According to LDA, GeSe2 (P3121) has a volume of 25.1 Å³/atom.
According to optB86b-vdW, In4Se3 (R-3m) has a volume of 26.4 Å³/atom.
At the CHGNet 0.3.0 (machine-learned potential) level, AcAlF6 (R-3m) (8 GPa) shows a volume of 11.8 Å³/atom.
At the r2SCAN level, Mo3AlGa2Sb3 (Fmm2) shows a volume of 17.2 Å³/atom.
At the PBEsol level, L21 ScPt2In shows a volume of 17.2 Å³/atom.
At the PET-OMat-S (machine-learned potential) level, InGa2P2Sb (Imm2) shows a volume of 25.6 Å³/atom.
At the r²SCAN-L level, Mg4LaZn (P4/mmm) shows a volume of 23.0 Å³/atom.
As measured, NiGe (Pnma) has a volume of 13.40 Å³/atom (diffraction). At the optB88-vdW level, NiGe (Pmmn) shows a volume of 13.5 Å³/atom.
According to WC, SrPtTe (I41md) has a volume of 26.3 Å³/atom.
At the MACE-MPA-0 (machine-learned potential) level, Cr3PdN (Pm-3m) shows a volume of 11.3 Å³/atom.
According to r2SCAN, Ba2ScBiO6 (R-3) (remark: doubtful) has a volume of 14.8 Å³/atom.
At the PET-MAD-S 1.6 (machine-learned potential) level, Na3PSe4 (Pmn21) shows a volume of 29.8 Å³/atom.
According to PET-OMat-S (machine-learned potential), B5N4P (I-4) (+2.4% uniaxial deformation along [001]) has a volume of 7.1 Å³/atom.
At the r2SCAN level, CsKAg2ZrS4 (P2) ((010) plane strained biaxially by -1.2%) shows a volume of 27.9 Å³/atom.
According to BEEF-vdW, IrPTe (Pca21) has a volume of 19.2 Å³/atom.
At the r2SCAN level, Ni2Ru3 (R-3m) shows a volume of 12.5 Å³/atom.
According to PET-OMat-S (machine-learned potential), Mg4AuIn (I422) has a volume of 22.3 Å³/atom.
At the PBEsol level, LaZnPO (R-3m) shows a volume of 17.9 Å³/atom.
According to HSE06, Na2AlGaS4 (I-4) has a volume of 22.8 Å³/atom.
According to HSE06, Mg2PtZn (P63/mmc) has a volume of 17.9 Å³/atom.
According to AM05, ordered AlAs0.2Sb0.8 (R3m) has a volume of 28.2 Å³/atom.
At the MACE-MPA-0 (machine-learned potential) level, Ag2ZrTeO6 (R3) shows a volume of 14.7 Å³/atom.
According to MACE-MPA-0 (machine-learned potential), Ca2Cu2PAs (P-6m2) has a volume of 19.5 Å³/atom.
At the HSE06 level, Nb4Rh4SbP3 (P-43m) shows a volume of 17.1 Å³/atom.